GeSb₂Se₂Te₂ (R3m), freestanding sheet, 1 layer
functional: DFT-LDA
calculated minimum direct energy gap: 0.530 eV

magnesium telluride (F4̄3m), (1 1 0) face, 6.9 Å film
functional: rSCAN
calculated minimum direct energy gap: 2.691 eV
expt.: bulk MgTe (F-43m): band gap = 3.5 eV (quoted in the Experimental column of Table 1)

lutetium orthotantalate (Pc), (0 1 0) face, 5.0 Å film
functional: HSE06 hybrid DFT
calculated minimum direct energy gap: 5.697 eV

InGaTe2 (R-3m), (11-20) surface, 4.2 Å film
functional: MS2
calculated minimum direct energy gap: 0.436 eV